DFT results

NbTa<sub>3</sub>O<sub>10</sub> (Pmm2, no. 25) was studied in DFT-r2SCAN, where its calculated band gap equals 2.2 eV.
AlBN2 (P-6m2) (at 1 GPa) was studied in MS2, where its mean electron effective mass equals 0.70 m_e.
PbRbI<sub>2</sub>Br (P4/mmm, no. 123) (pressure: 3 GPa) was studied in rVV10, where its mean electron effective mass equals 0.13 m_e.
Within DFT-PBEsol, CuCo (P-6m2, no. 187) (+2% uniaxial deformation along [11-20]) is found to have a lattice constant c of 4.169 Å, a density of 9.209 g/cm³, a mean distance to the nearest neighbour of 2.455 Å, a shortest distance from Co to its first shell of neighbours of 2.455 Å, a longest distance from Co to its first shell of neighbours of 2.536 Å and a mean transverse strain of -0.665 %.
Within DFT-r2SCAN, LaScO3 (I4/mcm) is found to have a calculated smallest direct gap of 3.749 eV. Experiment gives LaScO3 (Pnma) a band gap of 6.0 eV (onset of optical conductivity).
Within non-SCC DFTB (tight binding), silicon dioxide (Cc, no. 9) ([100] axis strained by -4.5%, remaining dimensions unchanged) is found to have an energy relative to the unstrained cell of 5.603 meV/atom and a uniaxial stress, positive in tension of -2.885 GPa.
NbTiZrN<sub>3</sub> (P3m1, no. 156) was studied in MACE-MPA-0 (machine-learned potential), where its lowest optical phonon at the zone centre (negative if imaginary) equals 101.4 cm⁻¹.
alpha-yttrium was studied in DFT-r2SCAN, where its volume equals 33 Å³/atom. In experiments on it, the volume is 33.01 Å³/atom (diffraction).